DFT results

Crystal  Symmetry  System  expt.  Theory  Remark  Result
LuAu2  I4/mmm, no. 139  -  -  r2SCAN meta-GGA  -  volume 19.8 Å^3/atom
K2OsO2(OH)4  I4/mmm, no. 139  -  -  r2SCAN+rVV10  -  ferroelectric double-well depth 0.0 meV/atom; energy barrier for polarization reversal 0.0 meV/atom
PdBi  P63/mmc, no. 194  -  -  r2SCAN+rVV10  -  transport spin polarisation P_t (negative for minority spin) 0.0 %; RMS Fermi velocity v_F,rms 10.42 10⁵ m/s; smallest unscreened plasma frequency for any polarisation direction 6.86 eV; resistivity–MFP product 10.3 10⁻¹⁶ Ω m²; best-axis ρλ product 9.8 10⁻¹⁶ Ω m²; worst-axis ρλ product 11.7 10⁻¹⁶ Ω m²
CdZr(BO3)2  R-3, no. 148  -  -  G0W0 with the Bethe-Salpeter equation (from r2SCAN)  estimated for the indirect exciton, with the direct one at 5.94 eV  calculated G0W0+BSE optical gap 5.41 eV
NaIrO3  R-3c, no. 167  -  -  r2SCAN meta-GGA  -  D_calc 8.10 g/cm3; decomposition energy (negative if stable) 77 meV/atom; E_coh 4.46 eV/atom; electronic density of states at the Fermi level N(E_F) 0.70 per eV per atom
Li2RhIn  F-43m, no. 216  -  -  r2SCAN meta-GGA  -  D_calc 6.25 g/cm3; decomposition energy (negative if stable) -28 meV/atom; E_coh 3.15 eV/atom; electronic density of states at the Fermi level N(E_F) 0.34 per eV per atom
half-Heusler TiCoSb  F-43m  temperature: 300  thermal conductivity = 8.07 W/(m K) (half-Heusler, 300 K, lattice part, electronic part subtracted by Wiedemann-Franz law)  Boltzmann equation in PET-MAD (on a structure that the potential relaxed and DFT didn't)  -  direction-averaged lattice thermal conductivity at room temperature from the phonon BTE with a machine-learning interatomic potential 25.40 W m-1 K-1; lattice thermal conductivity (LTC) along the highest-LTC direction, MLFF-based BTE, 300 K 25.40 W m-1 K-1; smallest eigenvalue of κ_lat (ML potential, phonon BTE, T = 300 K) 25.4 W m-1 K-1; ratio of maximum to minimum directional lattice thermal conductivity at room temperature from the Boltzmann transport equation with a machine learning interatomic potential 1.00; mean lattice contribution to the thermal conductivity at room temperature with all elements monoisotopic (Boltzmann equation, machine-learnt potential) 26.00 W m-1 K-1; phonon ⟨Γ/ω⟩ at room temperature (MLIP, BTE) 0.4 %
K2PtTe2  Immm, no. 71  gap: HSE06  -  the Bethe-Salpeter equation (on r2SCAN's bands)  -  BSE-calculated electron–hole binding energy of the lowest-lying spin-singlet exciton 0.413 eV; splitting between the lowest singlet and the lowest bright exciton 395 meV
Y10C4I11  C2/m, no. 12  -  -  r2SCAN+rVV10, from the Fermi surface  -  directionally averaged Drude plasma energy 1.57 eV
NaTaCl6  P42/mcm  -  -  r2SCAN meta-GGA  -  magnetization M 0.00 μB/atom
niobium oxytrichloride  P-421m, no. 113  -  volume = 23.43 Å³/atom (diffraction)  r2SCAN+rVV10  -  volume 22.8 Å^3/atom
Li7Ge2  Cmmm, no. 65  -  density = 2.25 g/cm³  r2SCAN meta-GGA  -  D_calc 2.38 g/cm3; decomposition energy (negative if stable) 19 meV/atom; E_coh 2.43 eV/atom; electronic density of states at the Fermi level N(E_F) 0.11 per eV per atom
Zr6OsBi2  P-6, no. 174  -  -  r2SCAN meta-GGA  -  D_calc 9.20 g/cm3; decomposition energy (negative if stable) 91 meV/atom; E_coh 5.55 eV/atom; electronic density of states at the Fermi level N(E_F) 0.69 per eV per atom
Na2Li4Br3Cl3  P3m1, no. 156  -  -  r2SCAN meta-GGA  -  ΔE_f -1.88 eV/atom
K2NiF4-type strontium orthostannate  I4/mmm, no. 139  -  Sr2SnO4 (Cmce): optical gap = 4.6 eV (roughly, at an unstated temperature, by optical absorption)  HSE06 hybrid DFT  -  calculated lowest direct bandgap 4.98 eV
Pd2CdGa  P4/mmm, no. 123  -  -  isotropic Eliashberg theory in PBEsol  -  isotropic Migdal–Eliashberg critical temperature 0.0 K